DFT results

Within WC, K4HgCS [R3m] (+2% biaxial strain in the (0001) plane) is found to have a calculated band gap of 0.25 eV.
Within PBE, NbMo [Cmmm] (-3% biaxial strain in the (001) plane) is found to have a calculated band gap of 0.00 eV.
Within HSE06+D3(BJ), SnO [Pmn21] is found to have a calculated band gap of 2.00 eV. Experiment gives SnO (P4/nmm) a band gap of 0.7 eV.
Within HSE06@PBE, GeSi5 [P3m1] (+1% uniaxial strain along [0001]) is found to have a calculated band gap of 1.09 eV.
K2Au4CdS4 [Ibam] was studied in HSE06@PBE, where its calculated band gap equals 2.88 eV. Experimentally, K2Au4CdS4 (orthorhombic) has a band gap of 2.79 eV.
Within LDA, GeSnSTe [P4/mmm] is found to have a calculated band gap of 0.00 eV.
RbLaTa2O7 [P4/mmm] (+1% biaxial strain in the (110) plane) was studied in HSE06@PBE, where its calculated band gap equals 4.09 eV. When unstrained RbLaTa2O7 (P4/mmm) is measured, the band gap is 3.88 eV (powder, diffuse reflectance).
NbVO5 [Cm] (-3.6% biaxial strain in the (001) plane) was studied in HSE06+D3(BJ)-ATM, where its calculated band gap equals 3.46 eV.